Formula	Symmetry	Case	Method	Remark	Maximum spin magnetic moment on a single atom [μB]	lab value
rubidium barium copper antimonide (Rb9BaCu2Sb4)	No. 1	mid pair	DFT (LDA)	-	0.000	-
Ni3V2O8	Cmce	-	SOGGA	-	1.494	ordered moment = 2.28 μB (single crystal, for Ni, 0.1 K, single-crystal neutron diffraction)
stannite Cu2CdGeTe4	-	Re replacing Cd, 1 out of 4	r2SCAN+D3(BJ)-ATM	doubtful	0.462	-
rubidium cobalt nickel sulfide (Rb2Co2NiS4)	No. 69	-	r2SCAN+rVV10	-	1.013	-
scheelite-type SrMoO4	No. 88	H replacing O, 2.5% H-doped	HISS	doubtful: differences from other cells or methods may come from unequal k-meshes, smearings or other settings	0.487	-
nickel thallium osmium oxide (NiTl2OsO6)	No. 225	-	DFT-r2SCAN	not the ground state	1.740	-
CoC4N2H8O4	C2/m	sheet, 2 layers	r2SCAN+rVV10	-	2.646	-
barium niobium oxide (BaNb2O6)	No. 55	Re replacing Nb, 1 out of 8	DFT-r2SCAN	doubtful: differences from other cells or methods may come from unequal k-meshes, smearings or other settings	0.940	-
Bi2Al4O9	Pbam	Hg substituting for Al (6-fold site), 1 in 8	LMBJ	-	0.221	-
HNiOCl	No. 8	-	BEEF-vdW	-	1.529	-
silver manganese chromium sulfide (Ag2MnCr2S6)	No. 12	(110)-oriented surface, 10.1-Å-thick slab	WC	-	3.247	-
sodium cobalt fluoride (NaCoF3)	No. 62	(100)-oriented surface, 8.4-Å-thick slab	HSEsol	not the ground state	2.735	-
KLaYMnO5	Imm2	-	HISS	-	3.425	-
calcium manganese chloride (CaMnCl6)	No. 5	free-standing 2D crystal, layer count 2	BEEF-vdW	-	2.901	-
UTi2O6	C2/m	-	HISS	-	1.656	-
cesium manganese telluride (Cs2Mn3Te4)	No. 72	-	optPBE-vdW	not the ground state	4.279	-